formula & symmetry & case & functional & remark & result & lab value \\
\hline
AlO₆Pb₂Ta & Pmm2 & lattice fixed to that of ScPb₂TaO₆ & HSEsol & - & calculated E_g 3.62 eV & - \\
K2WO4 & C2/m & at 12 GPa & PBEsol & - & atomic volume 14.2 Å³/atom & K2WO4 (C2/m) at ambient pressure: volume 18.36 Å³/atom (diffraction) \\
CoRu & Cmme & - & PBEsol & - & calculated E_g 0.00 eV & - \\
GeO₂Zn & P3m1 & - & r2SCAN & doubtful: the gap is so narrow that the bands may be inverted & m_h* (harmonic average over directions) 0.842 m0 & - \\
AlCNi₃ & Pm-3m & - & PBEsol & - & electronic density of states near the Fermi level (within about 0.2 eV) 0.411 states/eV per atom & - \\
Ge₄Sn₃Te₇ & C2/m & (010) in-plane biaxial strain of -3% & PET-MAD-S 1.6 (machine-learned potential) & - & atomic volume 28.0 Å³/atom & - \\
FeKO₆Te₂ & P6₃mc & - & r2SCAN & - & total magnetic moment per atom 0.50 μB/atom & - \\
ordered Cd₀.₂Hg₀.₂Zn₀.₆S & R3m & (0001) in-plane biaxial strain of +1.6% & HSEsol & - & calculated min. direct gap 1.673 eV & - \\
ordered Ta₀.₅Nb₀.₅C & P4/mmm & under 2.5 GPa pressure & r2SCAN & - & lattice parameter a 3.156 Å; length of lattice vector c 4.463 Å; mass per unit volume 11.13 g/cc; mean nearest-neighbour distance 2.231 Å; minimum first-shell distance around C 2.231 Å; longest C–X distance (X = first-shell neighbor) 2.232 Å & - \\
S₂SnTe₂W & Cm & - & PBE+D3(BJ) & - & minimum first-shell distance around Sn 2.546 Å; longest Sn–X distance (X = first-shell neighbor) 2.565 Å & - \\
Ag₃Cu₃Sn₂ & P4mm & - & PBE+D3(BJ) & - & electronic density of states near the Fermi level (within about 0.2 eV) 0.288 states/eV per atom & - \\
SSeZr & - & free-standing 2D crystal, +0.5% in-plane biaxial strain & HSE06 & - & calculated E_g 1.41 eV & - \\
δ′-NNb & - & - & PBEsol & - & electronic density of states near the Fermi level (within about 0.2 eV) 0.310 states/eV per atom; mean Fermi speed 4.187 10⁵ m/s; Hill shear modulus 190.7 GPa; Young's modulus (Voigt–Reuss–Hill average) 480.0 GPa; elastic stiffness c11 491.0 GPa; elastic stiffness c12 274.4 GPa & NNb (hexagonal epsilon-NNb, P63/mmc): shear modulus 200.5 GPa (ceramic, 300 K, ultrasonic interferometry); NNb (hexagonal): Young's modulus 480 GPa \\
SiGe & Imm2 & -0.5% biaxial strain in the (010) plane & PET-OMAD-S (machine-learned potential) & - & strain energy per atom 0.551 meV atom⁻¹; mean biaxial stress (tension positive) -0.825 GPa & - \\
O₂Sn & P3₁21 & under 5 GPa pressure & RPBE & - & calculated E_g 1.50 eV & O2Sn (rutile, P42/mnm) at ambient pressure: band gap 3.7 eV (0 K) \\
TiSiO4 & P2 & - & SevenNet-0+D3(BJ) (machine-learned potential) & - & lowest zone-center optical phonon frequency (negative if imaginary) 33.90 cm-1 & - \\
AlAs₂In₂Sb & P3m1 & biaxially strained by -2.4% in the (0001) plane, cell otherwise fixed & PBEsol & - & strain energy per atom 13.96 meV atom⁻¹; mean biaxial stress (tension positive) -3.442 GPa & - \\
MnS & P63/mmc & - & PBE & - & atomic volume 16.2 Å³/atom & MnS (F-43m): volume 21.95 Å³/atom (diffraction) \\
Ba2ZrTiO6 & Amm2 & - & PET-OMat-S (machine-learned potential) & - & atomic volume 14.5 Å³/atom & - \\
O₄Sr₂W & I4/mmm & - & PBEsol & - & atomic volume 13.8 Å³/atom & - \\
wolframite-type O₄ScTa & - & - & PBEsol & - & calculated min. direct gap 4.054 eV & - \\
O₃PbZr & P4mm & - & r2SCAN & - & atomic volume 14.6 Å³/atom & O3PbZr (Pbam): volume 14.27 Å³/atom (100 K, diffraction) \\
C₂NbSi & P3m1 & under 8 GPa pressure & LAK & doubtful: the average over energy may be far from the value at the Fermi level itself, and can even change the other way & electronic density of states near the Fermi level (within about 0.4 eV) 0.229 states/eV per atom & - \\
O₆Pb₂SnTi & P4mm & - & PBE & - & mass per unit volume 8.167 g/cc; mean nearest-neighbour distance 2.064 Å; lattice parameter a 5.665 Å; length of lattice vector c 4.289 Å; shortest Pb nearest-neighbor distance 2.547 Å & - \\
Ge₆Si₅Sn & Pmm2 & - & PBEsol & - & lattice parameter a 3.981 Å; b lattice parameter 11.97 Å; length of lattice vector c 5.613 Å; mass per unit volume 4.316 g/cc; mean nearest-neighbour distance 2.413 Å; minimum first-shell distance around Ge 2.384 Å & - \\
AlN₅Sc₃Y & R3m & - & PET-MAD-S 1.6 (machine-learned potential) & - & enthalpy of formation -1.93 eV per atom & - \\
Fe2PtPd & P4/mmm & - & optB88-vdW & doubtful: it includes the strain energy of another functional's geometry & total energy with respect to the Pmmm-ordered phase -1.337 meV atom⁻¹ & - \\
I-AuBr & I41/amd & +1.5% biaxial strain in the (001) plane & PBE+D3(BJ) & - & atomic volume 28.7 Å³/atom & unstrained AuBr (I41/amd): volume 27.85 Å³/atom (diffraction) \\
CdPbSc₄ & P-6m2 & - & PBEsol & - & electronic density of states near the Fermi level (within about 0.2 eV) 1.397 states/eV per atom & - \\
O₈Sr₃V₂ & R-3m & - & HSE06 & - & calculated min. direct gap 5.431 eV & band gap 3.45 eV (powder, 295 K, UV-visible diffuse reflectance) \\
MoS₆V₂ & P4₂/mnm & under 15 GPa pressure & r2SCAN & - & ΔV/V -9.793 % & - \\
Ga3B3N5P & P3m1 & - & PBE+D3(BJ) & - & calculated E_g 0.00 eV & - \\